Simulation summary

tetragonal intermetallic Zr4NiCu [P4/mmm, No. 123] by r²SCAN => crystal density 7.136 g/cm^3, average nearest-neighbor distance 2.822 Å, lattice constant a 3.221 Å, c-axis lattice parameter 10.93 Å, Ni-site bond length averaged over the 8 nearest neighbours 2.787 Å
trigonal Ti6O (titanium oxide) [P-31m, No. 162] by r²SCAN => crystal density 4.723 g/cm^3, average nearest-neighbor distance 2.088 Å, lattice constant a 5.104 Å, c-axis lattice parameter 4.726 Å, first-shell ⟨d⟩ at the Ti site 2.088 Å; vs measured: a = 5.13, c = 4.74 Å (diffraction)
monoclinic PdB2O4 [C2/c, No. 15] by r²SCAN => crystal density 5.186 g/cm^3, average nearest-neighbor distance 1.531 Å, lattice constant a 9.455 Å, unit-cell edge length b 6.080 Å, c-axis lattice parameter 4.389 Å, cell angle beta (conventional cell) 102.9 deg; vs measured: PdB2O4 (CuB2O4 type, I-42d): density = 4.92 g/cm³ (single crystal, calculated from lattice parameters, X-ray)
tetragonal intermetallic TaNiCu2 [P4/mmm, No. 123] by r²SCAN => crystal density 11.91 g/cm^3, average nearest-neighbor distance 2.491 Å, lattice constant a 2.856 Å, c-axis lattice parameter 6.269 Å, Cu-site bond length averaged over the 4 nearest neighbours 2.419 Å
LiAl2TaO6 [Pnnm] by r²SCAN => crystal density 5.738 g/cm^3, average nearest-neighbor distance 1.822 Å, lattice constant a 4.787 Å, unit-cell edge length b 5.005 Å, c-axis lattice parameter 8.162 Å, Al-site bond length averaged over the 8 nearest neighbours 2.184 Å
In4Sb3Bi [P-43m], +3% biaxial strain in the (001) plane by r²SCAN => crystal density 5.802 g/cm^3, average nearest-neighbor distance 2.881 Å, shortest In nearest-neighbour distance 2.873 Å, longest center-to-vertex distance in the In coordination polyhedron 2.925 Å, strain along the (001) plane normal -3.353 %
tetragonal Cs2CdH4 (cesium cadmium hydride) [I4/mmm, No. 139] by r²SCAN => crystal density 4.432 g/cm^3, average nearest-neighbor distance 2.330 Å, lattice constant a 4.404 Å, c-axis lattice parameter 14.77 Å, Cd-site bond length averaged over the 6 nearest neighbours 2.114 Å
monoclinic In3CrNi2O6 (indium chromium nickel oxide) [C2/m, No. 12] by r²SCAN => crystal density 6.859 g/cm^3, average nearest-neighbor distance 2.029 Å, lattice constant a 5.171 Å, unit-cell edge length b 8.900 Å, c-axis lattice parameter 6.632 Å, cell angle beta (conventional cell) 104.7 deg
Mg2ZnS3 [P-3m1] by GGA-PBEsol => crystal density 3.452 g/cm^3, average nearest-neighbor distance 2.552 Å, lattice constant a 3.628 Å, c-axis lattice parameter 8.870 Å, S-site bond length averaged over the 6 nearest neighbours 2.564 Å
monoclinic Ag2HgGaF6 (silver mercury gallium fluoride) [C2/m, No. 12] by r²SCAN => crystal density 7.380 g/cm^3, lattice constant a 7.439 Å, unit-cell edge length b 7.673 Å, c-axis lattice parameter 5.151 Å, cell angle beta (conventional cell) 113.3 deg, Hg-site bond length averaged over the 2 nearest neighbours 2.462 Å
orthorhombic HgAg2GeS2Te2 [Fmm2, No. 42] by r²SCAN => crystal density 6.060 g/cm^3, average nearest-neighbor distance 2.468 Å, lattice constant a 8.447 Å, unit-cell edge length b 8.779 Å, c-axis lattice parameter 11.95 Å, Ge-site bond length averaged over the 4 nearest neighbours 2.423 Å
ZnSnO3 [Amm2] by HSE => crystal density 4.583 g/cm^3, average nearest-neighbor distance 1.961 Å, lattice constant a 3.209 Å, unit-cell edge length b 5.873 Å, c-axis lattice parameter 8.924 Å, Sn-site bond length averaged over the 4 nearest neighbours 1.947 Å
Sc3VO6 [R3] by r²SCAN => crystal density 4.164 g/cm^3, average nearest-neighbor distance 2.035 Å, lattice constant a 5.263 Å, c-axis lattice parameter 14.06 Å, average bond length from V to its 6 closest atoms 2.034 Å, average bond length from Sc to its 6 closest atoms 2.124 Å
trigonal Pb6S3Se2Te [P3m1, No. 156] by r²SCAN => crystal density 6.324 g/cm^3, average nearest-neighbor distance 2.917 Å, lattice constant a 5.181 Å, c-axis lattice parameter 18.36 Å, Pb-site bond length averaged over the 4 nearest neighbours 2.975 Å
tetragonal intermetallic Mo3Ru [P4/mmm, No. 123] by r²SCAN => crystal density 10.63 g/cm^3, average nearest-neighbor distance 2.690 Å, lattice constant a 3.122 Å, c-axis lattice parameter 6.237 Å, first-shell ⟨d⟩ at the Mo site 2.837 Å
hexagonal intermetallic Ta4Rh3 [P6/mmm, No. 191] by r²SCAN => crystal density 15.16 g/cm^3, average nearest-neighbor distance 2.625 Å, lattice constant a 5.140 Å, c-axis lattice parameter 4.942 Å, Rh-site bond length averaged over the 12 nearest neighbours 2.769 Å